Computed values

At the r2SCAN level, the (001) surface of NdTa2O6F (Imma) (remark: may be polar) shows a surface energy of 1.2 J/m².
At the r2SCAN+U level, Fe₂NiO₄ (#91) shows a net moment per magnetic atom with spins free to turn of 0.67 μB.
According to r2SCAN, the (001) face of Ga₂Mg₂SrN₄ (#12) has a surface energy of 1.1 J/m².
At the spin-polarised G0W0 from HSE06 (with r2SCAN+U's spin-orbit coupling added) level, MnMg₂F₆ (#162) (start: HSE06) shows a band gap by G0W0 from HSE06 with spin-orbit coupling of 9.31 eV, a splitting of the conduction edge between the spins by G0W0 from HSE06 with spin-orbit coupling of 0.00 eV and a margin from the conduction edge up to the lowest empty d level by G0W0 from HSE06 with spin-orbit coupling of 2.37 eV.
According to r2SCAN+U, orthorhombic CrSmO₃ has a volume of 11 Å³ per atom. Experiment gives CrSmO3 (Pm-3m) a volume of 11.50 Å³/atom (diffraction).
At the PBEsol level, the (116) face of Fe₂YSi₂ (#139) (ISPIN = 1) shows a surface energy of 2.2 J/m².
At the r2SCAN level, NbMgSc (#129) shows a bulk modulus of 66 GPa.
According to r2SCAN, the (100) face of NiLuC₂ (#38) (ISPIN = 1) has a surface energy of 2.0 J/m².
At the r2SCAN+rVV10 level, CdCa₂As₂ (#8) shows a bulk modulus of 52 GPa.
At the diffusion Monte Carlo on cohesion (with LDA's fixed nodes) level, Ca5Al6O14 (Cmc21) shows a cohesive energy by diffusion Monte Carlo of 6.14 eV per atom.
At the r2SCAN level, the (100) face of nickelskutterudite (NiAs₃) (#204) (ISPIN = 1) shows a surface energy of 0.6 J/m².
At the r2SCAN level, SrN₂ (#139) shows a formation energy of -0.7 eV per atom.
At the r2SCAN+rVV10 level, the (021) face of CdSr₂As₂ (#36) (remark: may be polar) shows a surface energy of 0.9 J/m².
According to r2SCAN, SnOs (#198) has a volume of 17 Å³ per atom.
According to r2SCAN, the (110) face of Al₂Ag₉K (#141) has a surface energy of 0.8 J/m².
According to r2SCAN, the (010) face of Hf₅ScN₅ (#12) has a surface energy of 1.7 J/m².
According to r2SCAN, Co₅BaAs₃ (#63) has a largest atomic moment of 1.77 μB, a magnetisation of 0.00 T, a size of the spin polarisation at Fermi level of 0.00 % and a lead of parallel spins over the best other order of -6 meV per magnetic atom.
According to r2SCAN, rock-salt HfC (Fm-3m) has a density of 12.66 g/cm³, an energy above competing phases of -79 meV/atom, a cohesive energy of 8.12 eV/atom and a states at Fermi level of 0.11 per eV per atom. In experiments on HfC (Fm-3m), the density is 12.7 g/cm³ (ceramic, 298 K) and the cohesive energy is 1510 kJ/mol (B1).
According to r2SCAN+U, the (10-1) surface of ZnCrF5 (C2/c) has a surface energy of 0.6 J/m².
According to r2SCAN, Gd6NiTe2 (P-62m) has a volume of 28 Å³ per atom.
At the r2SCAN level, the (103) face of NbNiSr₂O₆ (#87) shows a surface energy of 1.1 J/m².
According to r2SCAN+rVV10, NaTi4Te8 (R-3m) (remark: the magnetic order is undecided) has a magnetic moment of 0.1 μB per atom.
According to derived from the RPA on formation and cohesion (on r2SCAN's orbitals), β-Ga2O3 (C2/m) has a formation energy per O atom by the RPA of -3.58 eV.
At the r2SCAN+U level, GaMoF6 (R-3) (remark: the magnetic order is undecided) shows a largest atomic moment of 1.78 μB, a magnetisation of 0.34 T and a lead of parallel spins over the best other order of 0.0 meV per magnetic atom.